Computed values

According to PBEsol, Cs3KH4 in Pm-3m has a V/N of 29 Å^3/atom. According to HSEsol, TiTa2CN2 in P-3m1 has an average DOS within approximately ±0.2 eV of the Fermi level of 0.347 states/eV per atom. At the rVV10 level, ZrSn2Se6 in C2/m shows a Se-site bond length averaged over the 3 nearest neighbours of 2.773 Å. At the HSE06 level, AlInP2 in Cm (remark: doubtful: it includes the strain energy of another functional's geometry) shows an energy relative to the composition-weighted average of InP and AlP in their P63mc forms of 17.80 meV/atom. At the MACE-MPA-0 (machine-learned potential) level, HgCd3S2Se2 in Pmm2 (remark: without LO-TO splitting) shows a highest Γ-point phonon frequency of 251 1/cm. According to vdW-DF2, ScZrRu2 in I4/mmm has a V/N of 18 Å^3/atom. At the HSE06@PBE level, Na3As-type trilithium phosphide (at a pressure of 6 GPa) shows a calculated direct band gap of 2.829 eV. At the HSE06+D3(BJ) level, Re2MoS5Se in Cm shows an electron effective mass m* of 0.67 m_0. According to SevenNet-l3i5+D3(BJ) (machine-learned potential), LiAg3TiSe4 in P-43m has an E_form of -0.5 eV atom⁻¹. At the MACE-MPA-0 (machine-learned potential) level, CaWO4 (calcium tungsten oxide) in I4_1/a (-2% uniaxial strain parallel to [001]) shows a ΔE vs. the undeformed cell of 1.478 meV/atom and a uniaxial stress σ (positive in tension) of -1.744 GPa. According to HSE06, K2CdGeS4 in C2 (same cell size and shape as K2CdSnS4) has a calculated energy band gap of 3.3 eV. According to SevenNet-0 (machine-learned potential), BaCaBiTaO6 in Cm has an E_form of -2.6 eV atom⁻¹. According to SCAN, Ba2Ag2S2Se in C2/m (+1.5% biaxial strain in the (001) plane) has a calculated direct band gap of 1.420 eV. At the mBEEF level, NbVW2 in Fm-3m shows a V/N of 15 Å^3/atom. At the r2SCAN+SOC level, YSc2Al6 in P6/mmm shows a calculated energy band gap of 0.0 eV. At the rev-vdW-DF2 level, Pt2AgAu in P2/m (ε_biax = -1% in the (001) plane) shows a V/N of 16 Å^3/atom. At the r2SCAN level, Bi2O2Te (bismuth oxytelluride) in I4/mmm (ε_biax = -0.8% in the (001) plane) shows an out-of-plane strain ε_⊥ for the (001) orientation of 0.705 %. According to r2SCAN, Mg6ZrO8 in Fm-3m has a theoretical density of 3.864 g/cm^3, an average distance from each atom to its closest neighbor of 2.104 Å, a unit-cell parameter a of 8.561 Å and an average first-shell bond length around the O site of 2.130 Å. According to PET-MAD-S 1.6 (machine-learned potential), ordered Si0.5Ge0.5 in P6_3mc (ε_biax = -0.5% in the (10-10) plane) has a V/N of 21 Å^3/atom. At the r2SCAN+SOC level, SrYAl4 in F-43m (ε_biax = +1% in the (110) plane, all other strains zero) shows an average DOS within approximately ±0.2 eV of the Fermi level of 0.544 states/eV per atom, a ΔE vs. the undeformed cell of 2.229 meV/atom and an average in-plane stress (tensile positive) of 1.573 GPa. According to r2SCAN, Ba2NiZn in R3m has a min. optical phonon freq. at Γ (imag. as negative) of 35.55 1/cm. At the PBEsol level, cubic ferrosoferric oxide (-1.5% uniaxial strain parallel to [001]) (remark: doubtful; without LO-TO splitting) shows a highest Γ-point phonon frequency of 627 1/cm. In experiments on unstrained Fe3O4 (cubic spinel (above Verwey transition), Fd-3m), the highest zone-centre phonon is 670 cm⁻¹ (single crystal, 150 K, polarized Raman scattering). According to PET-OMat-S (machine-learned potential), TaCo2Ni in P4/mmm (remark: without LO-TO splitting) has a highest Γ-point phonon frequency of 249 1/cm. At the SevenNet-l3i5 (machine-learned potential) level, TaNi2Ga in Fm-3m shows a V/N of 13 Å^3/atom. Experimentally, it has a volume of 13.05 Å³/atom (diffraction). According to PBEsol, B4AsBi3 in I-42m has a V/N of 18 Å^3/atom. According to LDA, SrMgSe2 in R3m (same cell size and shape as CaMgSe2) has a calculated direct band gap of 2.407 eV. At the PET-MAD-S 1.6 (machine-learned potential) level, CsRb2AuC4N4 in Cc shows an aggregate shear-wave velocity V_S of 1.156 km/s and an elastic Debye temperature θ_D of 135.2 K. According to PBEsol, Ba2SnPbO6 in C2/m (+1% uniaxial strain parallel to [100]) has a ΔE vs. the undeformed cell of 0.796 meV/atom and a uniaxial stress σ (positive in tension) of 1.712 GPa. At the HSE03 level, Mg6InSn in P4/mmm shows a min. optical phonon freq. at Γ (imag. as negative) of 68.33 1/cm. At the PBEsol level, LiGaSn2O6 in R3 shows an E_form of -1.8 eV atom⁻¹. At the r2SCAN+D3(BJ) level, RbTaOBr4 in C2 (remark: doubtful) shows a harmonic mean of the directional hole effective masses of 1.644 m_0. At the r2SCAN level, V4Mo2N3 in C2 shows a V/N of 11 Å^3/atom.